{"formula": "Y2O3", "sg": "R-3c", "case": "(0001) surface, 5.1 Å film", "xc": "DFT-r2SCAN", "theoretical bandgap energy [eV]": 2.63, "measured": "bulk Y2O3 (Ia-3): band gap = 5.6 eV (approximate value)"}
{"formula": "TiSSe", "sg": "P63mc", "case": "sheet, layer number N = 1", "xc": "DFT-r2SCAN", "theoretical bandgap energy [eV]": 0.76}
{"formula": "Sb2SeTe2", "sg": "R-3m", "case": "sheet, 2 layers", "xc": "r²SCAN+rVV10", "theoretical bandgap energy [eV]": 0.57, "measured": "bulk Sb2SeTe2 (alloy, R-3m): band gap = 0.38 eV (4.2 K, infrared transmission)"}
{"formula": "scandium copper indium oxide ScCu3In2O6", "sg": "C2/m", "xc": "DFT-HSE06", "theoretical bandgap energy [eV]": 2.41}
{"formula": "NbN", "sg": "I41md", "case": "(110) surface, 7.1 Å film", "xc": "DFT-PBEsol", "remark": "doubtful: the gap is so narrow that the bands may be crossed or inverted", "theoretical bandgap energy [eV]": 0.08, "measured": "bulk NbN (Fm-3m): band gap = 0 eV (a metal, no gap)"}
{"formula": "pyrite-type PdSe2 (110) surface", "case": "4.5 Å thick film", "xc": "DFT-r2SCAN", "remark": "doubtful: the gap is so narrow that the bands may be crossed or inverted", "theoretical bandgap energy [eV]": 0.12, "measured": "bulk PdSe2 (layered pentagonal, Pbca): band gap = 0.49 eV (300 K, photoconductor spectral response)"}
{"formula": "Ni-Au-Sn compound Ni2AuSn", "sg": "Fm-3m", "case": "(110) face, 6.6 Å thick film", "xc": "DFT-PBE", "theoretical bandgap energy [eV]": 0.00}
{"formula": "chromium platinum telluride CrPtTe2", "sg": "P-3m1", "xc": "DFT-PBE", "theoretical bandgap energy [eV]": 0.00}
{"formula": "MoSi2-type FeAl2", "sg": "I4/mmm", "xc": "WC", "remark": "doubtful: so small a gap may close between the k-points", "theoretical bandgap energy [eV]": 0.02}
{"formula": "Ta2Co4AlAg", "sg": "Cmmm", "xc": "DFT-PBE", "theoretical bandgap energy [eV]": 0.00}
{"formula": "Te", "sg": "P3121", "xc": "DFT-PBE", "theoretical bandgap energy [eV]": 0.28, "measured": "band gap = 0.33 eV"}
{"formula": "alpha-GeSe", "sg": "Pnma", "xc": "HSE06@PBE", "theoretical bandgap energy [eV]": 1.15, "measured": "band gap = 1.2 eV (optical)"}